* Sn2Sc2La2O (space group I4/mmm): r²SCAN net magnetic moment 0.3 μB per atom
* CaBi2O4 (space group C2/c), Sn on Bi's site, site 8f at 0.08 0.26 0.99, in the growth that favours it most: r2SCAN with HSE06 band edges formation energy with Fermi level in mid gap 1.73 eV
* Sb2S3 (space group C2/m), interstitial H: r2SCAN+rVV10 with HSE06 band edges transition level above valence band (+1/-1) 1.30 eV, transition level below conduction band (+1/-1) 0.46 eV
* Magnéli phase V6O11: r²SCAN computed band gap 0.0 eV
* Lu3B5O12 (space group Pmna), boron-site vacancy, 8i site, fractional coordinates 0.2, 0.47, 0.85, growth regime where this defect forms most readily: r2SCAN with HSE06 band edges (remark: further charges may be stable) formation energy with Fermi level at valence band top (charge -3) 11.43 eV
* CuBaSeF (space group P4/nmm), (101) face, terminated by Ba over CuF, from the bulk band edges: r²SCAN ionization potential 2.1 eV [expt.: CuBaSeF (P4/nmm): ionisation energy 5.17 eV (film, XPS/UPS)]
* Si, Ge migration by the vacancy mechanism, diamond-cubic, on Si's site, paired with a vacancy of Si, charge 0: HSE (remark: this method missed its lab check) migration barrier (in all three dimensions) 0.63 eV
* MAX-phase GaTa2C, (10-10) face, terminated by a half-occupied layer of C over Ta2Ga: r²SCAN surface energy 2.6 J/m²
* ordered Cd0.75Zn0.25Te (space group P-43m), tellurium-site vacancy: r2SCAN+rVV10 with HSE06 band edges transition level above valence band (+2/0) 0.61 eV, transition level below conduction band (+2/0) 1.10 eV, transition level above valence band (0/-2) 1.58 eV, transition level below conduction band (0/-2) 0.13 eV
* InV0.75P0.25O4 (space group Cmcm), chemically disordered alloy: r²SCAN volume 13 Å³ per atom
* V2Ba3O8 (space group R-3m), substitutional promethium on the barium site, Wyckoff position 6c at (0, 0, 0.21): r2SCAN with HSE06 band edges unpaired electrons outside 4f shells (charge +1) 0.00, unpaired electrons outside 4f shells (charge 0) 1
* GaSc3Te6 (space group Cmc21), scandium-site vacancy, on the 8b lattice site at 0.18, 0.4, 0.11: r2SCAN+rVV10 with HSE06 band edges transition level above valence band (+1/-1) 0.25 eV, transition level below conduction band (+1/-1) 0.80 eV, transition level above valence band (-1/-3) 0.47 eV, transition level below conduction band (-1/-3) 0.58 eV
* Ta2Ca2O7 (space group C2/m), (110) face, terminated by O over O and Ca: r²SCAN filled surface states above valence top 0.57 eV, tensile surface stress averaged over directions 1.1 N/m
* RhBa4O6 (space group R-3c), (10-11) face, terminated by O over 2 Ba and, on the other side, terminated by Ba over 2 O: r²SCAN mean surface energy 0.90 J/m², mean tensile surface stress averaged over directions 0.5 N/m
* ordered BeGe0.5Si0.5P2 (space group I-4), silicon antisite on the germanium site, Δμ at the growth limit of lowest defect ΔHf: r2SCAN with HSE06 band edges formation energy with Fermi level in mid gap -0.02 eV
* Ca2Pt2Ge (space group C2/c), (001) surface, ending in half a plane of Ge over Ca: r²SCAN outer atoms move out from slab middle (Ge) -0.23 Å